DFT results

compound & space group & case & functional & calculated smallest direct gap [eV] & experimental value \\
\hline
Cl4HgK2 & C2/m, no. 12 & (010) facet, film thickness 6.2 Å & HSE & 3.445 & - \\
LaO3Sc & P-6m2, no. 187 & (11-20) facet, film thickness 11.9 Å & HISS & 3.125 & bulk LaO3Sc (Pnma): band gap 6.0 eV (onset of optical conductivity) \\
F2H3K5 & C2/m, no. 12 & (010) facet, film thickness 5.8 Å & HSE & 3.399 & - \\
BaO8TiV2 & P-3m1, no. 164 & (10-10) facet, film thickness 9.5 Å & vdW-DF3-opt1 & 2.637 & - \\
Ca2O5W & C2, no. 5 & - & GGA-PBEsol & 3.678 & - \\
Br2Cl4Rb2Ti & I4/mmm, no. 139 & - & r²SCAN+D3(BJ)-ATM & 2.049 & - \\
Ca3N2 & R-3c, no. 167 & (10-10) facet, film thickness 3.5 Å & sX-LDA & 0.612 & bulk Ca3N2 (α, anti-bixbyite, Ia-3): band gap 1.55 eV \\
Ag2GeSSe2 & Cmc21, no. 36 & (100) facet, film thickness 6.1 Å & HSE & 2.223 & - \\
Ga2SSe2 & Cm & (010) surface, 5.6 Å film & HSE & 2.801 & - \\
InN4ScY2 & Pmm2, no. 25 & (100) facet, film thickness 11.9 Å & HSE & 2.285 & - \\
HfS2Se2Zr & Pm, no. 6 & - & r²SCAN+D3(BJ) & 1.093 & - \\
CaAl2Se4 & - & (100) film, about 7 Å thick (on the ordered crystal's own axes) & GGA-PBEsol & 2.958 & - \\
hafnon (HfO4Si) & - & (110) facet, film thickness 4.6 Å & PBE0@PBE & 6.554 & - \\
Al2Ga2InP5 & Cm, no. 8 & (010) facet, film thickness 7.8 Å & HSE & 2.319 & - \\
12H-CdI2 & P-3m1 & sheet, 1 layer & vdW-DF-cx & 2.636 & CdI2 (P63mc): smallest direct gap 3.8 eV (at an unstated temperature, by optical reflectivity, on a single crystal) \\
TlAlPo2 & I4/mcm & - & sX-LDA & 0.413 & - \\
Na2Se4SiZn & I-4, no. 82 & (100) facet, film thickness 6.7 Å & HSE & 3.324 & - \\
Cd5S2Te3 & Imm2, no. 44 & (100) facet, film thickness 6.6 Å & r²SCAN & 2.004 & - \\
Al2Ga3InP6 & C2, no. 5 & (100) facet, film thickness 5.9 Å & N12-SX & 1.179 & - \\
BiCsF6Hg & P312, no. 149 & (11-20) facet, film thickness 6.2 Å & LDA & 4.265 & - \\
Hg3Se4Zn & I-42m, no. 121 & - & HSE & 0.350 & - \\
LiLuTe2 & R-3m, no. 166 & (11-20) facet, film thickness 14.7 Å & HSE & 1.813 & - \\
HgSe2Te3Zn4 & R3m, no. 160 & (11-20) facet, film thickness 6.3 Å & GGA-PBEsol & 1.508 & - \\
CaZnOS & P63mc & (11-20) surface, 7.5 Å film & HSEsol & 3.972 & bulk CaZnOS (P63mc): band gap 4.27 eV (powder, diffuse reflectance) \\